With HSE06@PBE, we obtain for a freestanding sheet of HfZrSSe₃ (#8) (3L) a theoretical min. direct gap of 1.390 eV. Calculations on the (010) surface plane of laurionite-type BaHOCl (7.1-Å-thick slab) with HSE06 yield a theoretical min. direct gap of 5.524 eV. With HSE06, we obtain for the (112̄0) surface plane of Ge₃Si₂C (#156) (9.2-Å-thick slab) a theoretical min. direct gap of 0.506 eV. With evGW0@PBEsol, we obtain for Bi₂Se₂Te (#160) a theoretical min. direct gap of 0.659 eV. Experimentally, Bi2Se2Te (alloy, R-3m) has a band gap of 0.25 eV (ARPES at 10-80 K). Calculations on the (112̄0) surface plane of YScCu₂O₄ (#164) (5.0-Å-thick slab) with r2SCAN yield a theoretical min. direct gap of 2.167 eV. With PBEsol, we obtain for the (112̄0) surface plane of Cd₄S₃Te (#160) (8.5-Å-thick slab) a theoretical min. direct gap of 1.414 eV. With HSE06+D3(BJ), we obtain for a sheet of ZrSeHI (R3m) (1 layer) a theoretical min. direct gap of 2.640 eV. With HSE06, we obtain for the (100) surface plane of Al₅As₃Sb₂ (#44) (8.3-Å-thick slab) a theoretical min. direct gap of 1.643 eV.